HSE gives Ga<sub>4</sub>TiO<sub>8</sub> (space group C2/m, #12) a computed band gap of 4.31 eV.

r2SCAN+U gives NiUO4 (space group Imma) a computed band gap of 1.81 eV.

HSE predicts that Cu<sub>2</sub>HgGeSeS<sub>3</sub> (space group Cm, #8) has a computed band gap of 1.02 eV.

DFT-LDA predicts that BaNi<sub>12</sub>B<sub>6</sub> (space group R-3m, #166) has a computed band gap of 0.00 eV.

HSE predicts that Sr<sub>6</sub>MnO<sub>8</sub> (space group Fm-3m, #225) has a computed band gap of 3.39 eV.

HSE gives CsMo<sub>3</sub>Se<sub>3</sub> (space group P6<sub>3</sub>/m, #176) a computed band gap of 0.00 eV.

r2SCAN+rVV10 gives Mg<sub>2</sub>ZnTe<sub>3</sub> (space group Cmc2<sub>1</sub>, #36) a computed band gap of 2.71 eV.

r2SCANh predicts that Cu16InB15Se32 (space group I-4) has a computed band gap of 2.33 eV.

HSE predicts that β-SnSe has a computed band gap of 0.48 eV. In the lab, SnSe (orthorhombic Pnma layered) shows a band gap of 0.94 eV (powder, 300 K, diffuse reflectance).

GGA-PBEsol predicts that YB<sub>2</sub>C<sub>2</sub> (space group P4/mbm, #127) has a computed band gap of 0.00 eV. Experiment gives it a band gap of 0 eV (a metal, no gap).

HSE gives CsNd<sub>2</sub>CuS<sub>4</sub> (space group Cmcm, #63) (remark: 4f levels left out) a computed band gap of 1.89 eV.

HSE gives CdAs<sub>2</sub>O<sub>6</sub> (space group P-31m, #162) a computed band gap of 4.25 eV.